Simulation summary

C₁₈H₂₀Ag₂N₈ (#2) | HSE06 | calculated smallest valence-to-conduction band separation at the same k-point 3.75 eV | calculated band gap in the presence of spin-orbit coupling 3.74 eV
NiSiSe₃ (#12) | HSE06 | calculated smallest valence-to-conduction band separation at the same k-point 2.43 eV | calculated band gap in the presence of spin-orbit coupling 2.00 eV
Ag₃P₂S₈ (#164) | HSE06 | calculated smallest valence-to-conduction band separation at the same k-point 1.27 eV
Sr3(BO3)P (P63/mmc) | HSE06 | calculated smallest valence-to-conduction band separation at the same k-point 3.16 eV | calculated band gap in the presence of spin-orbit coupling 2.91 eV
IrRb₂Cl₄F₂ (#12) | HSE06 | calculated smallest valence-to-conduction band separation at the same k-point 1.79 eV
radium cobalt fluoride (RaCoF₆) (#2) | r2SCAN+U | calculated smallest valence-to-conduction band separation at the same k-point 2.18 eV | calculated band gap in the presence of spin-orbit coupling 2.17 eV
PtO₂N₂ (#166) | HSE06 | calculated smallest valence-to-conduction band separation at the same k-point 3.97 eV | calculated band gap in the presence of spin-orbit coupling 3.39 eV | calculated smallest direct gap including spin–orbit coupling (SOC) 3.95 eV
Ba3VO5 (P4/ncc) | HSE06 | calculated smallest valence-to-conduction band separation at the same k-point 2.53 eV
Ti2V(PO4)3 (R-3c) | HSE06 | calculated smallest valence-to-conduction band separation at the same k-point 0.41 eV
C14H20Cl2N4O4 (P-1) | r2SCAN+rVV10 | calculated smallest valence-to-conduction band separation at the same k-point 2.93 eV
Si2O3(OH)2 (C2) | HSE06 | calculated smallest valence-to-conduction band separation at the same k-point 7.69 eV | calculated band gap in the presence of spin-orbit coupling 7.58 eV
Ti₃O₅(OH)₂ (hydrogen trititanate) (#12) | HSE06 | calculated smallest valence-to-conduction band separation at the same k-point 4.83 eV | calculated band gap in the presence of spin-orbit coupling 4.78 eV; vs measured: Ti3O5(OH)2 (layered trititanate, C2/m): band gap 3.65 eV (nanostructure, UV-vis diffuse reflectance)
SnCsPO₄ (#62) | r²SCAN | calculated smallest valence-to-conduction band separation at the same k-point 3.93 eV | calculated band gap in the presence of spin-orbit coupling 3.55 eV
KBiNO₃Cl₃ (#14) | HSE06 | calculated smallest valence-to-conduction band separation at the same k-point 4.79 eV | calculated band gap in the presence of spin-orbit coupling 3.99 eV | calculated smallest direct gap including spin–orbit coupling (SOC) 3.99 eV
La3ScS6 (Pnnm) | HSE06 | calculated smallest valence-to-conduction band separation at the same k-point 1.32 eV | calculated band gap in the presence of spin-orbit coupling 1.31 eV
C3H9Br3P2 (P21/c) | HSE06 | calculated smallest valence-to-conduction band separation at the same k-point 3.49 eV | calculated band gap in the presence of spin-orbit coupling 3.43 eV
thallium manganese indium bromide (TlMnInBr₆) (#163) | HSE06 | calculated smallest valence-to-conduction band separation at the same k-point 3.23 eV | calculated band gap in the presence of spin-orbit coupling 2.96 eV
GaCrTe3 (Pnma) | HSE06 | calculated smallest valence-to-conduction band separation at the same k-point 0.72 eV
ordered La₂Se₀.₅S₂.₅ (#71) | HSE06 | calculated smallest valence-to-conduction band separation at the same k-point 1.52 eV | calculated band gap in the presence of spin-orbit coupling 1.51 eV
CmMnPO (#129) | HSE06 | calculated smallest valence-to-conduction band separation at the same k-point 1.72 eV | calculated band gap in the presence of spin-orbit coupling 1.50 eV
potassium magnesium tin sulfide (K₂MgSn₂S₆) (#12) | HSE06 | calculated smallest valence-to-conduction band separation at the same k-point 3.01 eV | calculated band gap in the presence of spin-orbit coupling 2.72 eV | calculated smallest direct gap including spin–orbit coupling (SOC) 3.01 eV
barium copper zinc phosphide (Ba₃Cu₂Zn₂P₄) (#164) | HSE06 | calculated smallest valence-to-conduction band separation at the same k-point 0.76 eV | calculated band gap in the presence of spin-orbit coupling 0.29 eV | calculated smallest direct gap including spin–orbit coupling (SOC) 0.75 eV
C9H14Cl3HgN (Ama2) | HSE06 | calculated smallest valence-to-conduction band separation at the same k-point 4.45 eV | calculated band gap in the presence of spin-orbit coupling 4.40 eV | calculated smallest direct gap including spin–orbit coupling (SOC) 4.46 eV
BiOF (bismuth oxyfluoride) (#57) | r²SCAN | calculated smallest valence-to-conduction band separation at the same k-point 3.67 eV | calculated band gap in the presence of spin-orbit coupling 3.21 eV; vs measured: BiOF (P4/nmm): band gap 3.6 eV (approximate value), band gap 3.4 eV
barium cerium chloride (BaCeCl₅) (#15) | HSE06 | calculated smallest valence-to-conduction band separation at the same k-point 4.61 eV
calcium aluminum phosphide (CaAl₂P₂) (#194) | HSE06 | calculated smallest valence-to-conduction band separation at the same k-point 2.46 eV | calculated band gap in the presence of spin-orbit coupling 0.85 eV
copper chromium hafnium sulfide (CuCrHfS₄) (#8) | HSE06 | calculated smallest valence-to-conduction band separation at the same k-point 1.82 eV | calculated band gap in the presence of spin-orbit coupling 1.60 eV
BaNiSe₂O₆ (#15) | HSE06 | calculated smallest valence-to-conduction band separation at the same k-point 3.75 eV
BiMgO2F (P4mm) | GW (G0W0@r2SCAN) | calculated smallest valence-to-conduction band separation at the same k-point 4.60 eV | quasiparticle renormalization factor Z at the VBM 0.76 | quasiparticle residue at the bottom of the conduction band 0.84 | calculated band gap in the presence of spin-orbit coupling 3.88 eV | calculated smallest direct gap including spin–orbit coupling (SOC) 4.25 eV
cesium tin chloride (Cs₃Sn₂Cl₇) (#139) | HSE06 | calculated smallest valence-to-conduction band separation at the same k-point 1.74 eV | calculated band gap in the presence of spin-orbit coupling 1.52 eV | calculated smallest direct gap including spin–orbit coupling (SOC) 1.52 eV
Pa₂Cs₃O₅F₂ (#139) | HSE06 | calculated smallest valence-to-conduction band separation at the same k-point 0.64 eV
Pb(OH)₂ (lead hydroxide) (#8) | r²SCAN | calculated smallest valence-to-conduction band separation at the same k-point 3.04 eV | calculated band gap in the presence of spin-orbit coupling 2.44 eV